Simulation summary

RbMg₄Bi₃ (space group P4/mmm)
functional: r2SCAN+rVV10
calculated minimum direct energy gap: 1.00 eV

La₂Ni₄CuSb₃ (space group P4̄m2)
functional: r2SCAN, from the optical spectrum
plasma frequency ω_p of the free electrons: 3.17 eV

Ca₉Pb₃O₂ (space group P3̄m1)
functional: r²SCAN
bulk elastic modulus: 46 GPa

Zn2TeS (space group R3m), (01-18) surface
functional: r2SCAN+rVV10
surface energy per unit area: 0.43 J/m2

Mn₂Fe₃Ge (space group P6₃/mmc)
functional: r²SCAN
bulk elastic modulus: 124 GPa

Cd3TeO6 (space group P21/c)
functional: HSE06
calculated electronic band gap: 2.38 eV

Ni₄AlSi₃ (space group Pm)
functional: r²SCAN
net spin moment: 0.00 μB/atom

Mg₅NbRh₆ (space group Cmmm)
functional: r²SCAN
calculated electronic band gap: 0.00 eV

Ba3FeTa2O9 (space group P-3m1)
functional: r²SCAN
shear modulus of elasticity: 66 GPa
Young modulus: 172 GPa

Cu₄Al (space group P2₁3)
functional: r²SCAN
ρ: 7.66 g/cm3
signed distance to the hull of all other phases (positive above): 39 meV/atom
cohesive energy: 3.96 eV atom⁻¹
N(E_F): 0.26 per eV per atom

Na₁₃Cd₃ (space group Amm2)
functional: r2SCAN+rVV10
ΔE_f: 0.00 eV atom⁻¹

Mg₂HgF₆ (space group P3̄1m)
functional: r²SCAN
lattice thermal conductivity along the a axis at 300 K from the Boltzmann transport equation with r2SCAN: 4.86 W/(m K)
b-axis κ_l at T = 300 K obtained by solving the BTE with the r²SCAN functional: 4.86 W/(m K)
c-axis lattice thermal conductivity at 300 K from the Boltzmann transport equation with r2SCAN: 3.80 W/(m K)
phonon mean-free-path at a normalised accumulated thermal conductivity of 0.5 at 300 K (Peierls–Boltzmann equation, r²SCAN): 18.1 nm
mean κ_lat at 300 K with no phonon–isotope scattering (r2SCAN phonon BTE): 4.52 W/(m K)
proportion of heat-carrying phonon scattering due to four-phonon interactions in an r2SCAN BTE calculation at 300 K: 9.0 %

Mg₃TcN₄ (space group Pmn2₁)
functional: r²SCAN
root-mean-square band velocity at E_F: 0.64 10⁵ m/s
plasma frequency for light polarized along a: 0.31 eV
ω_p (E ∥ b): 0.43 eV
c-axis plasma frequency: 0.61 eV

AgGdTe₂ (space group P4̄2₁m), temperature: 300, mass of: Ag, mass: 197.0
functional: Boltzmann equation in PET-OMat, on a structure that the potential relaxed and DFT didn't, with Ag's mass set to 197
coherence fraction κ_C/κ_L at 300 K (MLIP, BTE, one element's mass changed): 19.29 %
4ph share of the total scattering rate of heat-carrying phonons at 300 K (phonon BTE with an ML potential, mass substitution on one element): 12.0 %
Λ_50 at 300 K (phonon BTE, MLIP, mass of one element changed): 15.6 nm
a-axis lattice thermal conductivity at 300 K (BTE, machine-learned potential, atomic mass of one element modified): 0.68 W/(m K)
κ_ph,b (300 K, BTE with an ML potential, modified mass for one atomic species): 0.68 W/(m K)
c-axis κ_L at 300 K (MLIP, phonon BTE, one element's mass modified): 0.65 W/(m K)

paralaurionite (lead hydroxychloride)
functional: an optimally tuned hybrid with spin-orbit coupling
calculated electronic band gap: 4.37 eV

Mg₆TiO₈ (space group Fm3̄m)
functional: HSE06
net spin moment: 0.00 μB/atom

zircon-type yttrium orthovanadate
functional: r2SCANh
static dielectric constant κ: 10.9
lab value: static permittivity = 11.03 (polycrystal, microwave TE01δ resonator)

Li8CaZn4 (space group I4/mmm)
functional: phonons alone in r2SCAN, at 300 K
electron λ_mfp (300 K, r2SCAN, any SOC correction applied): 8.2 nm
resistivity due to electron-phonon scattering at 300 K: 14.30 uOhm cm

Ti₃C₂(0001) surface (space group R3̄m)
functional: r²SCAN
surface energy per unit area: 1.90 J/m2

calcite-type indium borate (space group R3̄c)
functional: an optimally tuned hybrid with spin-orbit coupling
calculated electronic band gap: 6.00 eV
lab value: band gap = 5.4 eV (powder)

TlLaTiO₄ (space group P4/nmm)
functional: G0W0@r2SCAN
n-type Fermi surface complexity factor N_v*K* from G0W0: 10.6
G0W0 electron effective mass along the lightest direction: 0.38 m0
assured electron complexity factor (G0W0): 8.3
assured electron DOS mass m_de from one-shot GW: 2.72 m0

Sr₂TeF₂(102) surface (space group I4/mmm)
functional: r²SCAN
surface energy per unit area: 0.56 J/m2

double perovskite Ba₂LuIrO₆
functional: r²SCAN
largest atom-resolved magnetic moment: 0.84 Bohr magnetons
net magnetization: 0.16 T
magnitude of the spin polarisation of the Fermi-level density of states: 100 %
lowest energy among non-FM spin configurations, referenced to FM: 48 meV per magnetic atom

V₂BC (space group Cmcm)
functional: r²SCAN
superconducting gap variation across the Fermi surface (r2SCAN, SOC-corrected where applicable): 144 %
clean-limit London penetration depth: 59 nm
r2SCAN superconducting coherence length in the clean limit, including any spin-orbit correction: 57 nm
λ⟨ω²⟩ (r2SCAN, with any SOC correction): 1128 meV²
Allen-Dynes logarithmic average frequency ω_ln (r2SCAN, any SOC correction included): 32.3 meV

Fe₇Ni₃(401̄) surface (space group C2/m)
functional: r²SCAN
vacuum work function: 4.40 eV

YNi₄B (space group P6/mmm)
functional: r²SCAN
shear modulus of elasticity: 83 GPa
Young modulus: 216 GPa

Mg₂Al₂Se₅ (space group P3̄m1)
functional: r2SCAN+rVV10
vdW-corrected r2SCAN phonon thermal conductivity κ_ph in the direction of best heat conduction at 300 K: 8.3 W/(m K)

FePt₂ (space group I4₁/amd)
functional: r²SCAN
volume: 14.4 Å3/atom

behierite (tantalum borate)
functional: r2SCAN+rVV10
ΔE_f: -2.99 eV atom⁻¹

CaCu₃Ga₂ (space group Cmmm)
functional: r²SCAN
net spin moment: 0.00 μB/atom

jacobsite (manganese ferrite), start: r²SCAN+U
functional: G0W0@r2SCAN+U
G0W0 band gap starting from r2SCAN+U: 1.81 eV
spin-conserving E_g^dir (G0W0/r²SCAN+U): 1.81 eV
conduction band edge spin splitting (G0W0 on r2SCAN+U): 2.09 eV
exchange splitting of the valence band maximum from G₀W₀ on top of r²SCAN+U: 1.10 eV
lab value: MnFe2O4 (Fd-3m): optical gap = 1.5 eV (nanostructure, 6 nm, diffuse reflectance)

rock-salt strontium telluride (space group Fm3̄m)
functional: r2SCAN+rVV10
shear modulus of elasticity: 23 GPa
Young modulus: 58 GPa